{"formula": "cubic strontium lead oxide (Sr6PbO8)", "sg": "#225", "xc": "DFT (PBEsol)", "theoretical Eg^dir [eV]": 1.784}
{"formula": "orthorhombic manganese iridium boride (Mn2IrB2)", "sg": "#65", "xc": "vdW-DF-cx", "total magnetic moment per atom [Bohr magnetons per atom]": 1.04}
{"formula": "Cs2Mg2Si2O7", "sg": "P-31m", "xc": "HSE06 hybrid DFT", "E_f [eV atom⁻¹]": -2.42}
{"formula": "tetragonal calcium diazenide", "sg": "#139", "xc": "r2SCAN meta-GGA", "remark": "without LO-TO splitting", "highest phonon wavenumber at q = 0 (without LO–TO splitting) [cm⁻¹]": 1587}
{"formula": "orthorhombic sodium tetraselenophosphate", "sg": "#31", "case": "constrained to the Ag3PSe4 lattice", "xc": "evGW0@r2SCAN", "theoretical Eg^dir [eV]": 3.178}
{"formula": "rhombohedral indium gallium aluminum antimonide (InGa3AlSb5)", "sg": "#160", "xc": "PET-OMat-S (machine-learned potential)", "E_f [eV atom⁻¹]": -0.12}
{"formula": "KRbGa2Te4", "sg": "I422", "xc": "DFT-LDA", "isotropic aggregate VP [km/s]": 2.903, "transverse elastic wave velocity in the polycrystal [km/s]": 1.677, "Debye temperature (elastic) [K]": 176.9}
{"formula": "orthorhombic Zn4CdMgSe2Te4", "sg": "#21", "xc": "DFT-LDA", "theoretical bandgap energy [eV]": 1.19}
{"formula": "cubic Laves phase Cr2Nb", "experiment": "volume 14.13 Å³/atom (diffraction)", "xc": "MACE-MPA-0 (machine-learned potential)", "volume [Å^3/atom]": 14.1}
{"formula": "trigonal Pt3Pd2 intermetallic", "sg": "#164", "xc": "r2SCAN meta-GGA", "remark": "without LO-TO splitting", "highest phonon wavenumber at q = 0 (without LO–TO splitting) [cm⁻¹]": 203}
{"formula": "monoclinic PtAu2 intermetallic", "sg": "#12", "xc": "DFT (PBEsol)", "volume [Å^3/atom]": 16.3}
{"formula": "Ti2Pt2S3Se5", "sg": "Pm", "case": "+2.25% uniaxial strain along [001]", "xc": "HSE06+D3(BJ)", "volume [Å^3/atom]": 19.8}
{"formula": "monoclinic barium silver gold fluoride (BaAgAuF6)", "sg": "#5", "xc": "DFT (PBEsol)", "theoretical bandgap energy [eV]": 0.44}
{"formula": "rhombohedral lithium gold hydride (LiAuH2)", "sg": "#166", "case": "-3% [0001] uniaxial strain", "xc": "PBEsol on HSE06 bands + SOC", "electron mobility averaged over all directions at room temperature [cm²/Vs]": 1417, "μn (∥ stress, 300 K) [cm²/Vs]": 435.1, "mean electron mobility transverse to the applied stress at room temperature [cm²/Vs]": 1907}
{"formula": "orthorhombic Zn4STe3", "sg": "#25", "xc": "HISS+SOC", "theoretical bandgap energy [eV]": 2.04}
{"formula": "Ca2SSe", "sg": "R3m", "xc": "DFT (PBEsol)", "lowest Γ-point phonon frequency excluding acoustic modes (imaginary reported as negative) [cm⁻¹]": 128.8, "isotropic average of the lattice thermal conductivity tensor at room temperature [W m-1 K-1]": 5.632, "in-plane (⊥ c) lattice thermal conductivity at room temperature [W m-1 K-1]": 6.097, "lattice thermal conductivity parallel to c (300 K) [W m-1 K-1]": 4.701, "average κL at room temperature (isotopically pure) [W m-1 K-1]": 5.845}
{"formula": "trigonal barium silver telluride (BaAg2Te2)", "sg": "#164", "xc": "WC", "lowest Γ-point phonon frequency excluding acoustic modes (imaginary reported as negative) [cm⁻¹]": 33.16}
{"formula": "orthorhombic lanthanum scandate", "sg": "#62", "case": "(001) biaxial strain, ε∥ = +1.6%, ε⊥ = 0", "experiment": "unstrained LaScO3 (Pnma): band gap 6.0 eV (onset of optical conductivity)", "xc": "RS-DDH", "theoretical Eg^dir [eV]": 6.299}
{"formula": "orthorhombic NiAu2CuSn2 intermetallic", "sg": "#71", "case": "at 4 GPa", "xc": "rev-vdW-DF2", "volume [Å^3/atom]": 17.2}
{"formula": "rhombohedral beryllium zinc sulfide (BeZn4S5)", "sg": "#160", "xc": "optB86b-vdW", "theoretical Eg^dir [eV]": 2.433}
{"formula": "cubic iron tantalum germanide (Fe2TaGe)", "sg": "#225", "xc": "r2SCAN meta-GGA", "average DOS within approximately ±0.2 eV of the Fermi level [states/eV per atom]": 0.638, "average Fermi velocity [10⁵ m/s]": 1.769, "DOS spin polarization near EF [%]": 87.12, "maximum atom-resolved spin moment [μ_B]": 0.722}
{"formula": "In4P3As", "sg": "P3m1", "xc": "DFT (PBEsol)", "bulk modulus [GPa]": 64}
{"formula": "tetragonal tetrabromosilane", "sg": "#121", "xc": "evGW@r2SCAN", "theoretical bandgap energy [eV]": 8.02}
{"formula": "K2NiF4-type ZrBa2O4", "case": "-4.5% (001) biaxial strain", "xc": "DFT (PBEsol)", "strain energy Es [meV per atom]": 59.86, "mean in-plane stress σ∥ (positive = tensile) [GPa]": -14.22}
{"formula": "TaP2", "sg": "P-1", "xc": "r2SCAN meta-GGA", "Debye temperature (elastic) [K]": 498.9}
{"formula": "orthorhombic TaNb3AsBi3", "sg": "#25", "xc": "HISS+SOC", "theoretical bandgap energy [eV]": 0.00}
{"formula": "monoclinic strontium calcium zirconium nitride (SrCa2Zr3N6)", "sg": "#12", "xc": "HSE06 hybrid DFT", "E_f [eV atom⁻¹]": -1.52}
{"formula": "gamma-H4NBr", "sg": "#129", "case": "+0.75% [100] uniaxial strain", "experiment": "unstrained H4NBr (phase II, disordered cubic (CsCl type), P-43m): highest zone-centre phonon 3135 cm⁻¹ (single crystal, 300 K, F2 N-H stretch (nu3), highest Raman-active fundamental, Raman scattering)", "xc": "rVV10", "remark": "without LO-TO splitting", "highest phonon wavenumber at q = 0 (without LO–TO splitting) [cm⁻¹]": 3139}
{"formula": "A15 SnTa3", "xc": "DFT (PBEsol)", "average DOS within approximately ±0.2 eV of the Fermi level [states/eV per atom]": 1.213}
{"formula": "monoclinic Cd2K2OSe2", "sg": "#12", "case": "(010) biaxial strain, ε∥ = +3%, ε⊥ = 0", "xc": "HSE06 hybrid DFT", "lowest Γ-point phonon frequency excluding acoustic modes (imaginary reported as negative) [cm⁻¹]": 58.35}
{"formula": "Ca2MgS3", "sg": "P-3m1", "xc": "SevenNet-0 (machine-learned potential)", "bulk modulus [GPa]": 64}
{"formula": "cubic zirconium monogermanide", "sg": "#225", "xc": "DFT (PBEsol)", "volume [Å^3/atom]": 19.8}